Relaxed structures from a DFT study of interstitial Fe in Si2CN4 (Aea2)

They can include metastable forms and reference structures, such as a clean host or a free molecule. Learned potentials proposed many of the starting structures, and made any amorphous part.

A periodic cell (C12FeN48Si24, charge -1, atomic moments summing to 2.9 μB), relaxed in r2SCAN with forces of up to 0.37 eV/Å left:
85
Lattice="10.9346 0 0 5.4673 -6.963 -7.2743 5.4673 6.963 -7.2743" pbc="T T T"
C 10.984 -0.033 -14.272
N 19.248 -1.202 -11.85
C 19.111 -0.006 -11.9
C 13.722 0.051 -11.859
N 18.973 1.191 -11.884
N 13.884 -1.143 -11.826
N 13.553 1.245 -11.818
Si 7.697 -4.175 -9.703
Si 13.191 -4.046 -9.716
Si 15.935 -2.815 -9.696
Si 10.396 -2.731 -9.72
Si 16.944 2.812 -9.689
Si 11.506 2.906 -9.706
Si 8.725 4.121 -9.702
Si 14.255 4.266 -9.694
N 10.597 -1.073 -9.476
C 16.456 -0.01 -9.47
C 10.922 0.09 -9.483
N 16.516 1.193 -9.45
N 16.401 -1.214 -9.431
N 11.235 1.252 -9.435
N 11.685 -3.593 -8.971
N 8.911 -3.199 -8.952
N 10.247 3.809 -8.958
N 17.115 -3.829 -8.942
N 14.41 -3.109 -8.95
N 7.536 3.116 -8.935
N 13.005 3.309 -8.95
N 15.749 3.79 -8.929
N 11.104 -5.792 -7.504
Si 5.996 -4.16 -7.252
Si 11.487 -4.162 -7.339
Si 8.755 -2.855 -7.272
Si 14.221 -2.789 -7.265
Si 13.152 2.867 -7.294
Si 10.422 4.222 -7.28
Si 7.695 2.784 -7.245
Si 15.923 4.113 -7.245
C 13.659 0.027 -7.073
N 13.522 1.226 -7.084
N 5.605 -5.791 -6.983
N 8.421 -1.221 -7
N 13.777 -1.174 -7.02
C 8.27 -0.026 -7.014
N 8.138 1.173 -6.974
N 10.737 5.836 -6.951
N 5.44 5.724 -6.94
N 7.524 -3.799 -6.521
N 12.994 -3.793 -6.545
N 10.263 -3.249 -6.527
N 15.73 -3.159 -6.515
N 6.155 3.067 -6.487
N 11.639 3.208 -6.534
N 8.898 3.805 -6.534
N 14.384 3.799 -6.52
Si 13.154 -4.139 -4.863
Si 10.44 -2.82 -4.869
Si 11.482 2.828 -4.865
Si 8.773 4.196 -4.866
Si 7.696 -4.096 -4.829
Si 4.953 -2.698 -4.839
Si 6.015 2.766 -4.776
Si 14.213 4.152 -4.848
N 10.889 -1.198 -4.718
N 5.222 -1.058 -4.723
C 10.984 0.002 -4.678
N 11.092 1.202 -4.602
N 11.642 -3.787 -4.093
N 6.181 -3.707 -4.104
N 3.433 -3.18 -4.107
N 8.924 -3.118 -4.1
N 5.666 1.225 -4.13
N 7.552 3.244 -4.116
N 13.006 3.158 -4.104
N 4.805 3.839 -4.114
N 10.278 3.799 -4.097
C 5.535 -0.075 -3.983
N 2.764 -1.243 -2.155
N 8.656 -1.037 -2.214
C 2.702 -0.04 -2.195
C 7.962 0.002 -2.207
Fe 6.018 0.705 -2.186
N 2.628 1.165 -2.173
N 8.034 1.28 -2.151
C 5.54 -0.121 -0.405

A periodic cell (C12FeN48Si24, charge +1, atomic moments summing to 3 μB), relaxed in r2SCAN with forces of up to 0.27 eV/Å left:
85
Lattice="10.9346 0 0 5.4673 -6.963 -7.2743 5.4673 6.963 -7.2743" pbc="T T T"
C 16.446 0.032 -14.314
C 10.893 0.081 -14.313
C 13.651 -0.017 -11.901
N 13.573 1.184 -11.932
N 13.728 -1.218 -11.819
N 19.377 -1.18 -11.815
C 19.182 0.011 -11.824
N 18.989 1.202 -11.771
Si 13.159 -4.247 -9.683
Si 7.638 -4.1 -9.681
Si 10.437 -2.906 -9.68
Si 15.834 -2.751 -9.678
Si 11.483 2.685 -9.698
Si 16.934 2.892 -9.678
Si 14.138 4.089 -9.685
Si 8.788 4.201 -9.704
N 10.885 -1.297 -9.425
N 16.102 -1.098 -9.417
C 10.934 -0.095 -9.45
C 16.366 0.08 -9.416
N 10.97 1.113 -9.412
N 16.624 1.261 -9.355
N 10.32 3.771 -8.964
N 15.691 3.867 -8.953
N 11.617 -3.923 -8.92
N 17.087 -3.678 -8.929
N 8.91 -3.21 -8.932
N 14.343 -3.222 -8.932
N 13.008 3.001 -8.935
N 7.518 3.337 -8.946
Si 5.994 -4.07 -7.262
Si 8.748 -2.768 -7.27
Si 14.188 -2.815 -7.265
Si 7.684 2.897 -7.288
Si 10.435 4.135 -7.265
Si 15.856 4.218 -7.272
N 10.901 5.802 -7.321
Si 11.476 -4.137 -7.214
Si 13.154 2.779 -7.228
N 8.387 -1.127 -7.072
C 8.232 0.07 -7.102
N 8.074 1.267 -7.085
N 5.589 -5.688 -7.004
N 13.734 -1.207 -7.037
C 13.621 -0.011 -6.961
N 16.195 5.848 -7.013
N 11.061 -5.759 -6.794
N 13.498 1.182 -6.813
N 13.007 -3.813 -6.495
N 7.516 -3.723 -6.52
N 10.263 -3.129 -6.51
N 15.728 -3.079 -6.497
N 11.637 3.204 -6.495
N 6.174 3.265 -6.538
N 8.915 3.847 -6.519
N 14.357 3.803 -6.516
Si 7.685 -4.161 -4.865
Si 6.02 2.823 -4.89
Si 13.141 -4.146 -4.812
Si 4.969 -2.828 -4.811
Si 10.394 -2.782 -4.822
N 5.64 1.145 -4.826
Si 11.454 2.845 -4.817
Si 8.718 4.147 -4.823
Si 14.217 4.145 -4.83
C 5.539 -0.026 -4.616
C 10.881 0.04 -4.566
N 11.039 1.234 -4.561
N 10.718 -1.155 -4.51
N 5.451 -1.222 -4.304
N 6.157 -3.866 -4.096
N 11.627 -3.744 -4.082
N 8.879 -3.189 -4.088
N 3.431 -3.143 -4.095
N 7.523 3.118 -4.095
N 12.976 3.203 -4.083
N 4.785 3.7 -4.081
N 10.249 3.849 -4.085
N 3.325 -1.061 -2.174
Fe 5.927 -1.084 -2.18
C 7.742 -0.088 -2.209
C 2.835 0.061 -2.186
N 8.143 1.091 -2.224
N 7.927 -1.343 -2.136
N 2.43 1.188 -2.145

A periodic cell (C24FeN96Si48, charge +1, atomic moments summing to 3 μB), relaxed in r2SCAN:
169
Lattice="0 -13.9259 0 0 0 -14.5487 10.9346 -6.963 -7.2743" pbc="T T T"
C 10.907 -20.841 -21.58
N 10.744 -8.111 -21.55
N 10.223 -17.048 -21.063
Si 7.671 -18.138 -19.424
Si 10.359 -16.714 -19.378
Si 8.704 -9.833 -19.388
C 8.169 -7.031 -19.165
N 8.066 -5.83 -19.18
N 10.649 -15.081 -19.054
C 10.898 -13.902 -19.143
N 8.266 -8.23 -19.086
N 7.496 -10.844 -18.655
N 8.854 -17.154 -18.645
N 10.229 -10.154 -18.647
Si 8.658 -16.841 -16.968
Si 7.669 -11.238 -16.975
Si 4.942 -9.895 -16.966
Si 10.369 -9.781 -16.973
Si 5.999 -4.304 -16.987
C 7.735 -14.05 -16.774
N 8.116 -12.866 -16.783
N 7.926 -15.3 -16.701
Fe 5.941 -15.065 -16.742
N 3.277 -15.028 -16.725
N 5.383 -8.286 -16.688
N 10.658 -8.131 -16.715
C 5.445 -7.086 -16.728
C 10.862 -6.941 -16.74
N 5.499 -5.879 -16.705
N 4.841 -3.213 -16.257
N 7.516 -17.915 -16.221
N 10.202 -17.066 -16.238
N 6.132 -10.902 -16.215
N 3.413 -10.195 -16.224
N 8.866 -10.229 -16.229
Si 4.96 -16.786 -14.556
Si 10.359 -16.71 -14.56
N 5.441 -15.124 -14.625
Si 3.253 -9.753 -14.564
Si 8.717 -9.83 -14.562
Si 2.205 -4.086 -14.552
Si 7.668 -18.15 -14.515
Si 0.503 -11.054 -14.54
Si 5.983 -11.122 -14.513
C 5.505 -13.928 -14.355
N 2.92 -8.104 -14.375
C 2.76 -6.909 -14.378
N 10.668 -15.075 -14.3
C 10.9 -13.892 -14.327
N 0.142 -12.685 -14.278
N 8.309 -8.209 -14.334
C 8.162 -7.018 -14.262
N 2.612 -5.71 -14.339
N 5.585 -12.754 -14.126
N 8.005 -5.827 -14.126
N 6.152 -17.724 -13.782
N 8.858 -17.12 -13.808
N 7.505 -10.787 -13.789
N 2.02 -10.685 -13.797
N 4.765 -10.13 -13.807
N 10.238 -10.136 -13.803
N 0.696 -3.734 -13.8
N 3.439 -3.116 -13.809
Si 8.701 -16.727 -12.134
Si 2.177 -11.055 -12.123
Si 7.662 -11.094 -12.099
Si 4.919 -9.753 -12.128
Si 10.399 -9.751 -12.133
Si 0.538 -4.122 -12.128
Si 5.981 -4.129 -12.093
Si 3.268 -2.768 -12.122
C 10.91 -20.85 -11.91
N 2.915 -15.064 -11.893
N 8.289 -15.105 -11.913
C 2.728 -13.873 -11.907
C 8.169 -13.906 -11.877
N 2.553 -12.682 -11.873
N 5.298 -8.128 -11.888
N 10.78 -8.124 -11.876
C 5.436 -6.931 -11.875
N 0.213 -5.761 -11.904
N 8.039 -12.71 -11.787
N 5.568 -5.735 -11.803
N 7.501 -17.699 -11.366
N 10.222 -17.055 -11.381
N 0.662 -10.708 -11.373
N 6.137 -10.717 -11.377
N 3.402 -10.095 -11.378
N 8.884 -10.106 -11.381
N 2.047 -3.731 -11.376
N 4.782 -3.116 -11.371
Si 7.66 -18.035 -9.687
Si 4.932 -16.686 -9.69
Si 10.374 -16.685 -9.704
Si 0.502 -11.083 -9.701
Si 5.98 -11.056 -9.698
Si 3.236 -9.731 -9.703
Si 8.728 -9.738 -9.706
Si 2.21 -4.088 -9.694
N 10.741 -15.056 -9.452
C 2.723 -6.909 -9.464
N 5.31 -15.067 -9.42
C 5.458 -13.871 -9.448
N 0.122 -12.712 -9.435
N 5.609 -12.677 -9.413
N 2.86 -8.107 -9.437
N 8.367 -8.112 -9.444
C 8.201 -6.919 -9.45
N 2.587 -5.711 -9.431
N 8.037 -5.726 -9.393
N 2.015 -10.703 -8.954
N 7.502 -10.697 -8.961
N 4.755 -10.089 -8.955
N 6.141 -17.669 -8.949
N 8.867 -17.048 -8.946
N 10.24 -10.103 -8.947
N 0.691 -3.737 -8.949
N 3.419 -3.112 -8.933
Si 8.705 -16.712 -7.265
Si 2.175 -11.057 -7.277
Si 7.658 -11.081 -7.296
Si 4.916 -9.737 -7.279
Si 10.391 -9.743 -7.267
Si 0.543 -4.118 -7.278
Si 5.984 -4.113 -7.281
Si 3.267 -2.759 -7.254
N 2.901 -15.066 -6.951
N 8.283 -15.105 -6.966
C 2.717 -13.874 -7.016
C 8.153 -13.907 -7.04
N 2.538 -12.684 -7.009
N 8.009 -12.712 -7.046
N 5.294 -8.117 -6.997
C 5.425 -6.919 -7.034
N 0.196 -5.747 -7.016
N 5.547 -5.719 -7.006
N 7.506 -17.723 -6.534
N 0.661 -10.69 -6.534
N 6.141 -10.714 -6.542
N 3.404 -10.101 -6.523
N 8.882 -10.143 -6.523
N 2.055 -3.749 -6.52
N 4.803 -3.1 -6.51
Si 0.497 -11.065 -4.862
Si 5.99 -11.129 -4.89
Si 2.196 -4.135 -4.851
Si 4.964 -16.784 -4.825
N 5.594 -12.805 -4.77
Si 3.259 -9.775 -4.839
C 5.512 -13.983 -4.593
N 0.11 -12.69 -4.609
C 2.767 -6.95 -4.585
N 2.57 -5.76 -4.583
N 2.975 -8.138 -4.522
N 5.446 -15.184 -4.296
N 6.144 -17.824 -4.109
N 2.014 -10.72 -4.102
N 4.76 -10.232 -4.094
N 0.688 -3.753 -4.101
N 3.428 -3.162 -4.105
Si 2.147 -11.088 -2.43
Si 0.535 -4.09 -2.421
Si 3.302 -2.795 -2.439
C 2.817 -13.897 -2.211
N 2.441 -12.759 -2.195
C 0.02 -6.907 -2.178
N 0.243 -5.722 -2.115
N 0.655 -10.694 -1.673
N 2.047 -3.664 -1.671

A periodic cell (C24FeN96Si48, charge +1, atomic moments summing to 2.9 μB), relaxed in r2SCAN:
169
Lattice="0 -13.9259 0 0 0 -14.5487 10.9346 -6.963 -7.2743" pbc="T T T"
N 10.907 -8.232 -21.244
N 10.234 -17.208 -21.068
Si 7.623 -18.063 -19.407
Si 10.412 -16.869 -19.393
Si 8.756 -9.783 -19.414
C 10.919 -14.06 -19.154
C 8.253 -6.955 -19.182
N 7.929 -5.799 -19.168
N 10.856 -15.259 -19.117
N 8.648 -8.105 -19.141
N 8.883 -17.162 -18.651
N 10.303 -10.183 -18.688
N 7.52 -10.677 -18.643
N 10.904 -8.163 -17.079
Si 8.725 -16.73 -16.99
Si 7.674 -11.07 -16.971
Si 4.928 -9.759 -16.967
Si 10.426 -9.827 -16.987
Si 5.975 -4.109 -16.967
N 8.389 -15.084 -16.793
C 8.23 -13.888 -16.786
N 8.085 -12.69 -16.735
N 5.275 -8.126 -16.699
C 5.442 -6.931 -16.728
N 5.612 -5.738 -16.699
N 7.493 -17.664 -16.226
N 10.239 -17.101 -16.232
N 6.165 -10.713 -16.223
N 3.419 -10.159 -16.223
N 8.907 -10.089 -16.239
N 4.761 -3.138 -16.215
Si 7.65 -18.027 -14.551
Si 10.392 -16.724 -14.553
Si 0.527 -11.142 -14.592
Si 6.011 -11.1 -14.551
Si 8.738 -9.737 -14.551
Si 2.205 -4.226 -14.578
Si 4.897 -16.728 -14.53
N 0.132 -12.821 -14.472
Si 3.241 -9.848 -14.54
N 10.775 -15.1 -14.315
C 5.436 -13.917 -14.292
C 10.907 -13.902 -14.308
N 5.7 -12.742 -14.327
N 8.397 -8.105 -14.327
C 2.704 -7.045 -14.317
C 8.202 -6.915 -14.331
N 2.597 -5.844 -14.331
N 8.022 -5.726 -14.287
C 0.043 -0.069 -14.281
N 5.173 -15.093 -14.205
N 2.803 -8.244 -14.239
N 6.138 -17.678 -13.798
N 8.874 -17.065 -13.804
N 2.032 -10.856 -13.807
N 7.519 -10.698 -13.801
N 4.764 -10.172 -13.798
N 10.25 -10.088 -13.796
N 0.681 -3.911 -13.807
N 3.391 -3.246 -13.799
Si 8.711 -16.7 -12.128
Si 2.209 -11.247 -12.127
Si 7.68 -11.059 -12.12
Si 4.905 -9.794 -12.125
Si 10.402 -9.733 -12.115
Si 0.532 -4.312 -12.137
Si 5.98 -4.134 -12.127
Si 3.205 -2.932 -12.122
C 10.928 -20.843 -11.876
N 2.507 -15.305 -11.85
N 8.333 -15.076 -11.866
C 2.297 -14.057 -11.924
C 8.201 -13.878 -11.894
N 2.669 -12.87 -11.931
N 8.07 -12.68 -11.863
N 5.201 -8.145 -11.873
C 5.41 -6.956 -11.898
N 0.04 -5.889 -11.852
N 5.612 -5.765 -11.866
Fe 0.532 -1.173 -11.893
N 10.78 -8.113 -11.849
N 7.492 -17.674 -11.381
N 10.23 -17.057 -11.38
N 0.671 -10.911 -11.368
N 6.161 -10.711 -11.374
N 3.4 -10.233 -11.38
N 8.889 -10.082 -11.36
N 2.049 -3.989 -11.374
N 4.743 -3.165 -11.386
Si 7.652 -18.029 -9.705
Si 4.899 -16.725 -9.71
Si 10.391 -16.708 -9.704
Si 0.521 -11.128 -9.666
Si 6.014 -11.094 -9.704
Si 3.256 -9.835 -9.712
Si 8.738 -9.73 -9.679
Si 2.199 -4.228 -9.668
N 5.203 -15.088 -9.458
C 0.039 -13.933 -9.517
C 5.439 -13.905 -9.481
C 10.895 -13.89 -9.458
N 2.853 -8.212 -9.485
N 10.778 -15.089 -9.425
N 5.674 -12.724 -9.442
N 8.369 -8.113 -9.371
C 2.693 -7.023 -9.414
C 8.191 -6.921 -9.442
N 8.02 -5.729 -9.439
N 0.127 -12.763 -9.28
N 2.526 -5.833 -9.281
N 6.137 -17.665 -8.959
N 4.776 -10.149 -8.954
N 3.397 -3.21 -8.96
N 8.877 -17.07 -8.949
N 2.043 -10.793 -8.941
N 7.527 -10.723 -8.947
N 10.275 -10.062 -8.932
N 0.686 -3.796 -8.933
Si 8.734 -16.751 -7.264
Si 2.2 -11.105 -7.252
Si 7.664 -11.113 -7.28
Si 4.937 -9.766 -7.282
Si 5.97 -4.118 -7.289
Si 3.241 -2.815 -7.287
Si 10.434 -9.834 -7.244
Si 0.514 -4.135 -7.245
N 2.829 -15.118 -7.069
C 5.45 -6.941 -7.063
C 2.708 -13.919 -7.031
C 8.237 -13.929 -7.011
N 8.031 -12.74 -7.015
N 5.32 -8.14 -7.026
N 0.1 -5.742 -6.969
N 5.585 -5.743 -7.04
N 8.456 -15.114 -6.94
N 2.575 -12.723 -6.94
N 7.486 -17.694 -6.531
N 0.676 -10.726 -6.529
N 6.157 -10.733 -6.525
N 3.42 -10.119 -6.531
N 8.897 -10.147 -6.531
N 2.036 -3.782 -6.519
N 4.758 -3.147 -6.531
Si 4.911 -16.707 -4.854
Si 3.268 -9.751 -4.856
Si 0.515 -11.066 -4.85
Si 6.003 -11.075 -4.846
Si 2.19 -4.123 -4.84
N 5.276 -15.077 -4.603
C 5.478 -13.89 -4.603
N 0.139 -12.685 -4.567
N 2.902 -8.127 -4.592
C 2.729 -6.935 -4.602
N 5.688 -12.703 -4.541
N 2.555 -5.743 -4.55
N 6.129 -17.675 -4.098
N 2.039 -10.711 -4.115
N 4.779 -10.117 -4.099
N 0.675 -3.753 -4.097
N 3.402 -3.144 -4.099
Si 2.195 -11.096 -2.45
Si 0.516 -4.122 -2.428
Si 3.244 -2.803 -2.42
C 2.688 -13.924 -2.196
N 2.541 -12.729 -2.201
N 0.069 -5.725 -2.152
N 2.818 -15.122 -2.124
N 0.679 -10.729 -1.695
N 2.044 -3.812 -1.688

A periodic cell (C12FeN48Si24, charge +1, atomic moments summing to 2.9 μB), relaxed in r2SCAN with forces of up to 0.18 eV/Å left:
85
Lattice="10.9346 0 0 5.4673 -6.963 -7.2743 5.4673 6.963 -7.2743" pbc="T T T"
C 16.404 -0.089 -14.272
C 10.896 0.037 -14.247
C 13.687 0.045 -11.866
N 13.835 -1.152 -11.849
N 19.224 -1.199 -11.849
C 19.084 -0.005 -11.787
N 13.537 1.242 -11.823
N 18.933 1.185 -11.654
N 10.274 -3.071 -11.318
Si 13.148 -4.172 -9.675
Si 11.485 2.809 -9.697
Si 8.75 4.139 -9.651
Si 7.672 -4.154 -9.64
Si 10.428 -2.83 -9.626
Si 15.865 -2.792 -9.636
N 11.104 1.126 -9.613
Si 16.923 2.838 -9.645
Si 14.181 4.133 -9.648
C 10.987 -0.038 -9.381
C 16.36 0.026 -9.396
N 16.533 1.217 -9.415
N 16.182 -1.166 -9.321
N 10.885 -1.231 -9.046
N 11.622 -3.858 -8.911
N 17.092 -3.765 -8.904
N 8.896 -3.164 -8.918
N 14.349 -3.202 -8.906
N 12.988 3.113 -8.91
N 7.508 3.199 -8.904
N 10.248 3.691 -8.897
N 15.706 3.816 -8.909
Si 8.741 -2.801 -7.252
Si 11.474 -4.27 -7.24
Si 5.996 -4.117 -7.228
Si 14.162 -2.888 -7.23
Si 13.162 2.72 -7.226
Si 7.651 2.853 -7.224
Si 10.433 4.062 -7.225
Si 15.84 4.173 -7.229
Fe 11.512 -1.157 -6.998
N 8.52 -1.147 -6.967
C 13.256 -0.088 -7.025
C 8.233 0.031 -6.997
N 13.629 1.098 -7.039
N 7.997 1.209 -6.968
N 10.902 5.671 -6.987
N 16.144 5.814 -6.96
N 10.963 -5.843 -6.947
N 5.639 -5.738 -6.924
N 13.475 -1.337 -6.941
N 12.998 -3.936 -6.482
N 7.522 -3.733 -6.492
N 10.299 -3.175 -6.526
N 15.703 -3.133 -6.495
N 11.617 3.042 -6.472
N 6.15 3.243 -6.471
N 14.345 3.741 -6.468
N 8.903 3.779 -6.479
N 10.873 -1.148 -4.945
Si 13.142 -4.173 -4.778
Si 7.679 -4.101 -4.819
Si 4.929 -2.762 -4.819
Si 10.418 -2.818 -4.824
Si 11.476 2.832 -4.769
Si 6 2.873 -4.797
Si 8.747 4.18 -4.811
Si 14.198 4.153 -4.803
N 5.267 -1.129 -4.573
C 10.973 0.038 -4.629
C 5.422 0.067 -4.578
N 5.571 1.264 -4.521
N 11.085 1.202 -4.367
N 6.168 -3.722 -4.074
N 3.426 -3.175 -4.062
N 8.905 -3.123 -4.071
N 7.527 3.209 -4.061
N 10.264 3.824 -4.051
N 11.631 -3.731 -4.045
N 13.004 3.156 -4.047
C 8.184 -0.026 -2.159
N 8.084 1.174 -2.171
N 2.98 -1.186 -2.093
N 8.285 -1.226 -2.094
C 2.774 0.002 -2.109
N 2.568 1.19 -2.066

A periodic cell (C24FeN96Si48, charge +1, atomic moments summing to 2.9 μB), relaxed in r2SCAN with forces of up to 0.11 eV/Å left:
169
Lattice="0 -13.9259 0 0 0 -14.5487 10.9346 -6.963 -7.2743" pbc="T T T"
C 10.921 -7.095 -21.58
N 10.861 -8.295 -21.549
N 10.298 -17.142 -21.118
N 10.895 -15.121 -19.521
Si 7.673 -18.043 -19.393
Si 10.42 -16.787 -19.417
Si 8.727 -9.77 -19.414
N 8.389 -8.126 -19.212
C 8.231 -6.931 -19.2
N 8.086 -5.733 -19.139
N 8.904 -17.053 -18.665
N 7.495 -10.706 -18.651
N 10.241 -10.14 -18.656
Si 8.736 -16.702 -16.976
Si 7.654 -11.064 -16.975
Si 4.9 -9.771 -16.958
Si 10.393 -9.761 -16.978
Si 6.012 -4.142 -16.975
N 8.399 -15.068 -16.754
C 8.205 -13.878 -16.755
C 10.908 -20.866 -16.739
N 8.028 -12.688 -16.709
N 10.78 -8.138 -16.738
C 5.437 -6.959 -16.717
N 5.703 -5.783 -16.745
N 5.173 -8.135 -16.637
N 7.518 -17.662 -16.225
N 10.248 -17.053 -16.223
N 6.142 -10.717 -16.223
N 3.395 -10.215 -16.225
N 8.875 -10.1 -16.228
N 4.764 -3.214 -16.224
Si 4.905 -16.76 -14.551
Si 0.529 -11.274 -14.563
Si 5.985 -11.102 -14.552
Si 8.714 -9.735 -14.551
Si 7.681 -18.022 -14.544
Si 10.402 -16.698 -14.542
Si 3.211 -9.896 -14.549
Si 2.21 -4.282 -14.55
N 2.679 -5.902 -14.353
N 5.207 -15.113 -14.302
N 10.782 -15.079 -14.274
C 5.417 -13.924 -14.324
C 10.927 -13.883 -14.302
N 0.041 -12.85 -14.272
N 5.618 -12.733 -14.291
N 2.533 -8.337 -14.277
Fe 0.563 -8.15 -14.317
N 8.335 -8.113 -14.287
C 2.31 -7.089 -14.349
C 8.204 -6.914 -14.316
N 8.074 -5.716 -14.286
N 6.161 -17.679 -13.8
N 8.888 -17.043 -13.783
N 2.045 -10.942 -13.8
N 7.495 -10.712 -13.806
N 4.745 -10.135 -13.811
N 10.234 -10.095 -13.806
N 0.671 -3.948 -13.793
N 3.401 -3.265 -13.804
Si 8.736 -16.694 -12.102
Si 2.196 -11.187 -12.095
Si 7.655 -11.067 -12.13
Si 4.902 -9.766 -12.136
Si 10.393 -9.747 -12.129
Si 0.524 -4.163 -12.092
Si 6.013 -4.134 -12.13
Si 3.256 -2.871 -12.136
C 10.896 -20.854 -11.882
N 2.861 -15.173 -11.905
C 8.194 -13.885 -11.864
N 8.027 -12.692 -11.863
N 5.207 -8.129 -11.884
N 10.786 -8.129 -11.851
C 0.035 -6.967 -11.947
C 5.44 -6.946 -11.906
N 5.673 -5.764 -11.864
N 8.369 -15.077 -11.79
C 2.692 -13.984 -11.841
N 2.515 -12.795 -11.716
N 0.131 -5.799 -11.705
N 7.526 -17.69 -11.372
N 10.276 -17.021 -11.357
N 0.684 -10.749 -11.361
N 6.14 -10.706 -11.384
N 3.4 -10.176 -11.386
N 8.879 -10.107 -11.374
N 2.044 -3.829 -11.364
N 4.776 -3.19 -11.378
Si 7.663 -18.082 -9.706
Si 10.429 -16.797 -9.667
Si 4.936 -16.735 -9.706
Si 0.513 -11.096 -9.675
Si 5.974 -11.087 -9.714
Si 3.242 -9.784 -9.712
Si 8.736 -9.79 -9.689
Si 2.2 -4.146 -9.676
C 5.454 -13.911 -9.486
N 5.594 -12.713 -9.465
N 2.834 -8.16 -9.493
C 2.71 -6.961 -9.459
N 5.32 -15.11 -9.447
N 0.096 -12.705 -9.409
N 8.461 -8.155 -9.363
C 8.238 -6.97 -9.436
N 2.573 -5.765 -9.372
N 8.028 -5.782 -9.442
N 10.895 -15.195 -9.105
N 6.156 -17.704 -8.951
N 8.894 -17.116 -8.957
N 7.487 -10.733 -8.957
N 4.759 -10.12 -8.956
N 0.676 -3.765 -8.955
N 3.42 -3.162 -8.953
N 2.035 -10.749 -8.945
N 10.236 -10.25 -8.945
Si 8.743 -16.758 -7.291
Si 2.186 -11.092 -7.266
Si 7.631 -11.104 -7.285
Si 10.414 -9.904 -7.271
Si 4.914 -9.759 -7.279
Si 0.516 -4.106 -7.276
Si 6 -4.126 -7.273
Si 3.269 -2.795 -7.278
C 8.236 -13.927 -7.057
N 2.906 -15.097 -7.013
N 8.58 -15.092 -7.01
C 2.725 -13.906 -7.028
N 7.958 -12.759 -7.048
N 2.542 -12.716 -6.982
N 5.285 -8.132 -7.022
C 5.472 -6.941 -7.03
N 5.665 -5.752 -6.975
N 0.137 -5.725 -6.993
N 7.519 -17.669 -6.52
N 0.673 -10.718 -6.521
N 6.133 -10.728 -6.526
N 8.885 -10.194 -6.527
N 3.404 -10.12 -6.525
N 2.04 -3.756 -6.538
N 4.781 -3.163 -6.523
Si 0.514 -11.087 -4.851
Si 2.195 -4.142 -4.873
Si 4.927 -16.73 -4.843
Si 5.979 -11.082 -4.845
Si 3.245 -9.778 -4.845
N 5.273 -15.098 -4.573
C 5.444 -13.904 -4.603
N 0.062 -12.689 -4.574
N 5.62 -12.711 -4.574
N 2.821 -8.169 -4.554
C 2.688 -6.971 -4.623
N 2.537 -5.776 -4.625
N 6.164 -17.684 -4.1
N 2.044 -10.783 -4.111
N 4.764 -10.112 -4.093
N 0.678 -3.772 -4.122
N 3.419 -3.205 -4.1
Si 2.204 -11.193 -2.451
Si 0.529 -4.183 -2.469
Si 3.241 -2.89 -2.417
N 0.135 -5.862 -2.346
C 2.701 -14.013 -2.193
N 2.589 -12.812 -2.2
N 2.805 -15.211 -2.122
C 0.038 -7.034 -2.148
N 0.679 -10.872 -1.684
N 2.032 -3.896 -1.682

A periodic cell (C12FeN48Si24, charge +1, atomic moments summing to 3 μB), relaxed in r2SCAN with forces of up to 0.13 eV/Å left:
85
Lattice="10.9346 0 0 5.4673 -6.963 -7.2743 5.4673 6.963 -7.2743" pbc="T T T"
C 10.88 0.04 -14.271
C 16.482 -0.039 -14.323
N 18.816 -1.354 -11.856
Fe 16.828 -1.096 -11.893
N 14.34 -1.048 -11.89
C 18.652 -0.098 -11.927
C 13.812 0.063 -11.9
N 19.058 1.078 -11.937
N 13.373 1.176 -11.859
N 17.087 3.04 -11.363
Si 7.693 -4.198 -9.664
Si 13.148 -4.062 -9.727
Si 15.908 -2.847 -9.699
Si 10.386 -2.745 -9.706
N 16.387 -1.187 -9.741
Si 16.935 2.815 -9.66
Si 11.465 2.893 -9.707
Si 8.716 4.133 -9.702
Si 14.213 4.191 -9.711
C 16.45 0.013 -9.495
C 10.893 0.08 -9.477
N 11.07 1.272 -9.46
N 10.717 -1.114 -9.435
N 16.52 1.191 -9.273
N 11.635 -3.708 -8.974
N 8.886 -3.161 -8.955
N 14.383 -3.12 -8.957
N 12.982 3.239 -8.954
N 17.106 -3.788 -8.935
N 7.531 3.137 -8.935
N 15.726 3.826 -8.95
N 10.259 3.875 -8.942
Si 5.985 -4.122 -7.252
Si 11.485 -4.148 -7.322
Si 8.743 -2.818 -7.27
Si 14.184 -2.818 -7.263
Si 13.155 2.803 -7.301
Si 10.438 4.127 -7.256
Si 15.861 4.179 -7.263
N 11.114 -5.826 -7.241
Si 7.676 2.821 -7.249
C 13.648 -0.018 -7.07
N 13.578 1.184 -7.101
N 5.568 -5.728 -6.965
N 8.436 -1.178 -6.986
N 13.72 -1.22 -6.989
C 8.244 0.014 -6.987
N 5.253 5.808 -6.965
N 8.054 1.206 -6.926
N 10.931 5.726 -6.755
N 12.993 -3.851 -6.535
N 7.509 -3.769 -6.521
N 10.248 -3.261 -6.527
N 15.717 -3.109 -6.529
N 11.624 3.09 -6.534
N 6.157 3.217 -6.523
N 8.899 3.831 -6.534
N 14.346 3.78 -6.523
Si 10.435 -2.916 -4.85
Si 11.484 2.679 -4.86
Si 8.792 4.206 -4.867
Si 13.158 -4.251 -4.849
Si 7.644 -4.106 -4.846
Si 4.905 -2.749 -4.846
Si 5.994 2.901 -4.843
Si 14.129 4.087 -4.844
N 10.878 -1.307 -4.588
N 5.172 -1.095 -4.579
C 10.938 -0.106 -4.615
C 5.434 0.085 -4.579
N 10.987 1.101 -4.579
N 5.691 1.266 -4.519
N 6.156 -3.683 -4.1
N 3.413 -3.229 -4.098
N 8.912 -3.215 -4.096
N 13.008 2.99 -4.097
N 7.508 3.361 -4.106
N 10.321 3.766 -4.127
N 4.751 3.878 -4.116
C 8.228 0.069 -2.282
N 8.066 1.266 -2.274
N 2.793 -1.221 -2.204
N 8.389 -1.127 -2.244
C 2.694 -0.024 -2.125
N 2.589 1.171 -1.974
